Q: What does DFT (PBEsol) give for triclinic Al6AsP3Sb2 [P1, triclinic]?
A: The electron effective mass is 0.32 mₑ.

Task: estimate the DFT (PBEsol) result for V2NbCN2 [Imm2].
Answer: Debye temperature derived from elastic moduli 752.3 K

Task: estimate the DFT (r2SCAN) result for tetragonal GdCuMnGe2 [I-4m2, tetragonal] (-1.2% isotropic strain within the (100) plane).
Answer: cell volume per atom 17.3 Å^3/atom

Task: estimate the DFT (r2SCAN) result for trigonal La5YO9 [P31m, trigonal].
Answer: m_h* (harmonic average over directions) 2.482 mₑ

Task: estimate the hybrid DFT (HSE06) result for MgScAu2Si2 [P-6m2].
Answer: DOS within ~0.2 eV of E_F 0.269 states/eV per atom

Task: estimate the DFT (r2SCAN) result for tetragonal BaCoPtP2 [I-4m2, tetragonal].
Answer: lowest optical-branch frequency at the BZ center (negative for an imaginary mode) 77.51 cm^-1

In experiments on unstrained WIr (Pmma), the volume is 14.78 Å³/atom (diffraction).
Task: estimate the PET-OMat-S (machine-learned potential) result for B19 WIr (-0.75% isotropic strain within the (100) plane).
Answer: cell volume per atom 15.0 Å^3/atom

Q: What does PET-OMAD-S (machine-learned potential) give for La4SeO3 [Pm-3m]?
A: The cell volume per atom is 20.3 Å^3/atom.

Task: estimate the optPBE-vdW result for orthorhombic CsCuSe [Cmcm, orthorhombic].
Answer: compression modulus 15 GPa

Task: estimate the hybrid DFT (HSE06) result for orthorhombic TiGeO4 [Cmmm, orthorhombic] (constrained to the HfGeO4 lattice).
Answer: computed bandgap 2.56 eV

Task: estimate the hybrid DFT (HSE06) result for orthorhombic NbMo5 [Cmmm, orthorhombic].
Answer: formation enthalpy -0.07 eV atom⁻¹

Q: What does PBEsol+DMFT give for hexagonal TiAl5 [P6322, hexagonal]?
A: The maximum dynamically screened moment of a d shell in the paramagnetic state is 0.472 μB, the highest instantaneous on-site magnetic moment of the d electrons is 1.715 μB and the m*/m_band is 1.237.